According to r²SCAN, RbTiCdAs2 [Pnma] has a mean atomic volume of 26.5 A^3/atom.
According to r²SCAN, H2 Hf1 Mn2 [I-4] has a mean atomic volume of 10.7 A^3/atom.
According to r²SCAN, Al1 C2 Mn2 Ta1 [P6_3/mmc] has a ρ of 8.29 g/cm^3, a ΔE vs. competing phases of 79 meV/atom, a cohesive energy of the solid of 5.83 eV per atom and an electronic density of states at the Fermi level N(EF) of 0.32 per eV per atom.
At the r²SCAN level, As2 Ba1 Ca1 Pt1 [Pmmn] shows a formation enthalpy of -1.16 eV per atom.
According to HSE, F2 Zr1 [P6_3/mmc] has a computed Eg (direct) of 2.99 eV and a computed fundamental gap including spin–orbit effects of 2.36 eV.
At the GGA-PBEsol level, a (20-21)-oriented surface of Mn1 Nb1 Si1 [P-62m] shows a surface energy per unit area of 2.72 J m⁻².
At the r²SCAN+rVV10 level, a (11-20)-oriented surface of Bi1 Pa2 S6 [P-3] shows a surface energy per unit area of 0.58 J m⁻².
According to r²SCAN, Ba2 C2 Os1 [Fmmm] has a mean atomic volume of 22.9 A^3/atom.
At the r²SCAN level, Mn1 O8 Tc3 [C222] shows a formation enthalpy of -1.62 eV per atom.
At the r²SCAN level, a (0 1 0)-oriented surface of O4 Pd1 Ti1 [Cmmm] shows a work function φ of 6.91 eV.
When Mg1 Te1 (F-43m) is measured, the band gap is 3.5 eV (quoted in the Experimental column of Table 1). When Mg1 Te1 (phase not stated) is measured, the band gap is 3.5 eV (approximate value). At the HSE level, Mg1 Te1 [I4_1md] shows a computed Eg (direct) of 2.30 eV and a computed fundamental gap including spin–orbit effects of 1.90 eV.
At the r²SCAN+rVV10 level, CrP2N5 [P21/c] shows a ρ of 3.40 g/cm^3, a ΔE vs. competing phases of 5 meV/atom and a cohesive energy of the solid of 4.89 eV per atom.